K3Ni4O8 (R-3m); r2SCAN+rVV10 (remark: the magnetic order is undecided); maximum local magnetic moment: 1.07 Bohr magnetons; saturation magnetization: 0.20 T; magnitude of the spin polarization at the Fermi level: 100 %; min(E_non-FM) − E_FM: 4 meV per magnetic atom
Na2BaVO4F (I4/mcm); the learned potential PET-OMATPES, at its own relaxed structure and not DFT's; volume after relaxation with a machine-learning potential only: 14.19 A^3/atom; formation energy E_f from a purely MLIP-based relaxation: -2.839 eV per atom; ML-predicted energy above hull at the ML-relaxed geometry: 17 meV per atom
KFe4Pa3O12 (Amm2), element: K; the filling of voids (a learned potential's choice of filling); inserted K per f.u.: 1
orthorhombic K4Au2Te (Cmmm, orthorhombic); DFT (r2SCAN); enthalpy of formation: -0.65 eV per atom
monoclinic CsMn2Bi2 (C2/m, monoclinic); DFT (r2SCAN); volumetric mass density: 6.45 g/cm3; energy relative to competing phases: -6 meV per atom; atomisation energy per atom: 2.60 eV per atom; DOS at the Fermi level: 0.19 per eV per atom
trigonal Mg2CdAs2 (P3m1, trigonal); hybrid DFT (HSE06); computed minimum direct band gap: 0.98 eV
tetragonal Ba2AgOsO6 (I4/m, tetragonal); DFT (r2SCAN); V/N: 14.9 A^3/atom
rocksalt SrTe (Fm-3m, cubic); DD-r2SCANH with spin-orbit coupling; computed band gap E_g: 2.74 eV; vs measured: smallest direct gap 3.6 eV (optical spectroscopy)
rhombohedral Ba2Fe2O5 (R-3m, rhombohedral); DFT (r2SCAN); V/N: 16.5 A^3/atom
cubic Li3Sb (Fm-3m, cubic); DFT (r2SCAN); enthalpy of formation: -0.73 eV per atom
triclinic Mn3Mo2O8 (P1, triclinic); DFT (r2SCAN); enthalpy of formation: -1.99 eV per atom
trigonal La2SCl2 (P-3m1, trigonal); DFT (PBE); magnetic moment: 0.00 μB per atom
tetragonal La9Mg5Al2 (P4/mmm, tetragonal); DFT (r2SCAN); magnetic moment: 0.00 μB per atom
tetragonal FeN (P4_2/mmc, tetragonal); PBE, unrelaxed; PBE average altermagnetic splitting: 0.398 eV; largest altermagnetic band splitting calculated with PBE: 1.17 eV; direction-maximized transport spin polarization P_max (GGA-PBE): 21 %; largest PBE site magnetic moment: 2.27 Bohr magnetons
monoclinic SnSO4 (P2_1/m, monoclinic); hybrid DFT (HSE06); computed minimum direct band gap: 5.38 eV
orthorhombic NaNO3 (Cmcm, orthorhombic); hybrid DFT (HSE06); computed band gap E_g: 5.07 eV
Be2BPO6 (P21); DFT (r2SCAN); magnetic moment: 0.00 μB per atom
monoclinic LuAlCl6 (C2/c, monoclinic); r2SCAN+rVV10; enthalpy of formation: -2.19 eV per atom
orthorhombic In2Cr6Se5S7 (Imm2, orthorhombic); DFT (r2SCAN); enthalpy of formation: -0.90 eV per atom
monoclinic AsOCl3 (P2_1/m, monoclinic); r2SCAN+D4; V/N: 27.0 A^3/atom
orthorhombic NaTl2CrO4 (Imm2, orthorhombic); r2SCAN+U; volumetric mass density: 5.83 g/cm3; energy relative to competing phases: 76 meV per atom
monoclinic Tl3SI (C2/m, monoclinic); rev-vdW-DF2; volumetric mass density: 7.55 g/cm3
Li2SiF6 (P312); DFT (r2SCAN); volumetric mass density: 2.97 g/cm3; energy relative to competing phases: 22 meV per atom; atomisation energy per atom: 4.82 eV per atom; vs measured: Li2SiF6 (hexagonal, P321): density 2.8 g/cm³
Zr2InH (I4/mcm); DFT (r2SCAN); rigidity modulus: 65 GPa; Young's modulus of elasticity: 165 GPa
LiCoAsO4 (I-42d); hybrid DFT (HSE06); V/N: 9.9 A^3/atom
MnInO3 (R3); r2SCAN+U; maximum local magnetic moment: 3.97 Bohr magnetons; saturation magnetization: 0.82 T; min(E_non-FM) − E_FM: 37 meV per magnetic atom; vs measured: MnInO3 (hexagonal manganite, P63cm): ordered moment 3.25 μB (for Mn, 1.5 K, neutron powder diffraction)
monoclinic LiMn2Ge2 (P2_1/m, monoclinic); a learned potential, which relaxed it where DFT didn't; volume after relaxation with a machine-learning potential only: 15.02 A^3/atom; formation energy E_f from a purely MLIP-based relaxation: -0.116 eV per atom; ML-predicted energy above hull at the ML-relaxed geometry: 108 meV per atom
NaAuF4 (I4/mcm); DFT (PBE); magnetic moment: 0.00 μB per atom
orthorhombic LiCuFe2TeS3 (P222_1, orthorhombic); DFT (r2SCAN); energy relative to competing phases: 31 meV per atom
rhombohedral PbCdIn2Te4 (R3m, rhombohedral); r2SCAN+rVV10; volumetric mass density: 6.75 g/cm3; energy relative to competing phases: 79 meV per atom; atomisation energy per atom: 2.86 eV per atom; DOS at the Fermi level: 0.26 per eV per atom
monoclinic Li5BiS4 (P2_1/m, monoclinic); r2SCAN+rVV10; magnetic moment: 0.00 μB per atom
Ruddlesden-Popper Sr2ZrO4 (I4/mmm); DFT (r2SCAN); computed minimum direct band gap: 3.90 eV